[r²SCAN] HfSc₃Ga₄Sb₄ (I4mm): volume = 21.9 Å³/atom
[r²SCAN] Ni₂In₂Sb (P3̄m1), in the Au₂In₂Sb lattice: lowest optical phonon at the zone centre (negative if imaginary) = 27.45 cm⁻¹
[HSE] InGa₃PSb₂As (Pmm2): volume = 26.5 Å³/atom
[PET-MAD-S 1.6 (machine-learned potential)] LiTaF₆ (C2/m): lowest optical phonon at the zone centre (negative if imaginary) = -36.12 cm⁻¹
[PET-OMat-S (machine-learned potential)] CuInSn (P4/nmm): lowest optical phonon at the zone centre (negative if imaginary) = 53.21 cm⁻¹
[r²SCAN] LiSr₂AgO₄ (P4/mmm), uniaxial [001] strain of +1.5% (remark: without LO-TO splitting): top optical phonon = 587 cm-1
[HSE12] SrZn₂Ge₂ (P3̄m1), in the SrSn₂Ge₂ lattice: density of states within about 0.2 eV of the Fermi level = 0.409 states/eV per atom
[r2SCAN+D4] Be₂CuInS₄ (I4̄2m): volume = 17.4 Å³/atom
[GGA-PBEsol] LiZrIrSn (F-43m): lowest optical phonon at the zone centre (negative if imaginary) = 155.6 cm⁻¹, mean electronic relative permittivity = 16.94, long-wavelength refractive index (mean over directions) = 4.116, birefringence (extraordinary less ordinary index) = 0.000
[r2SCAN+D3(BJ)] HfSn₄S₆Se₄ (P3m1), -0.75% (0001) biaxial strain: energy relative to the unstrained cell = 1.290 meV/atom, mean in-plane stress, positive in tension = -1.171 GPa
[PET-OMat-S (machine-learned potential)] Sc₂Ru₃Sn (P3̄m1): shear modulus (Hill average) = 69.61 GPa, Young's modulus (Hill average) = 181.4 GPa, elastic constant C11 = 241.1 GPa, elastic constant C12 = 102.7 GPa, elastic constant C13 = 113.8 GPa, elastic constant C33 = 242.0 GPa
[PET-OMat-S+D3(BJ) (machine-learned potential)] anatase TiO₂ (remark: without LO-TO splitting): top optical phonon = 619 cm-1; vs measured: highest zone-centre phonon 639 cm⁻¹ (anatase, powder, Raman)
[HISS] chalcopyrite ZnSnSb₂: calculated smallest direct gap = 0.906 eV; vs measured: band gap 0.4 eV (chalcopyrite)
[HSE06+BSE] CdBeSSe (Pmn2₁), +1.6% (001) biaxial strain: refractive index at 589 nm with excitons = 2.691
[r²SCAN] Ba2LaNbO6 (R-3), -0.8% biaxial strain in the (0001) plane: energy relative to the unstrained cell = 1.430 meV/atom, mean in-plane stress, positive in tension = -1.741 GPa
[r2SCAN+rVV10] PbSe (R3̄m) (remark: without LO-TO splitting): top optical phonon = 185 cm-1
[GGA-PBEsol] Ba2ZnCd (Fm-3m): density of states within about 0.2 eV of the Fermi level = 0.728 states/eV per atom, mean Fermi velocity = 5.065 10⁵ m/s
[GGA-PBEsol] K₂YO₆I (Fm3̄m): mean electron mass = 0.54 m_e
[GGA-PBEsol] cubic perovskite BaNbO₃: bulk modulus = 187 GPa
[HSE] Hg3CdS2Se2 (Cmm2): calculated band gap = 0.47 eV
[GFN1-xTB (tight binding)] Ga₂AlP₂As (P3̄m1): lowest optical phonon at the zone centre (negative if imaginary) = 67.48 cm⁻¹
[GGA-PBEsol] Hg₃Se₂Te (Pmm2) (remark: without LO-TO splitting): top optical phonon = 169 cm-1
[r2SCAN+SOC] V₄Au (I4/m): calculated band gap = 0.00 eV
[SevenNet-0 (machine-learned potential)] Nb₄CuSn (I422): volume = 17.9 Å³/atom
[HSE] Ba₄Pt₂ZnCuSb₄ (Imm2), uniaxial [001] strain of -3%: volume = 29.7 Å³/atom
[HSE] Zr₇Mo (P4/mmm), in the Ta₇Mo lattice: density of states within about 0.2 eV of the Fermi level = 1.082 states/eV per atom
[HISS] Mn₃Pb (Fm3̄m) (remark: not the ground state): net moment = 3.52 μB/atom
[HSE] BaTiP₂S₈ (P3̄): calculated band gap = 1.56 eV
[HSE] Sr₂Y₂AgAuSe₆ (Amm2): calculated band gap = 2.14 eV
[MACE-MPA-0 (machine-learned potential)] V₂Ni₂GeSi (P4mm): shear modulus (Hill average) = 76.10 GPa, Young's modulus (Hill average) = 199.8 GPa, elastic constant C11 = 233.9 GPa, elastic constant C12 = 171.3 GPa, elastic constant C13 = 129.0 GPa, elastic constant C33 = 274.7 GPa
[HSEsol] Pt3Se4Te2 (P3m1), +0.8% uniaxial strain along [11-20]: density of states within about 0.2 eV of the Fermi level = 0.228 states/eV per atom
[GGA-PBEsol] Ni₅SiAs (P4/mmm): elastic constant C33 = 254.7 GPa, elastic constant C44 = 109.1 GPa, Poisson's ratio (Hill average) = 0.336, longitudinal speed of sound in a polycrystal = 6.125 km/s, transverse speed of sound in a polycrystal = 3.047 km/s, elastic Debye temperature = 451.3 K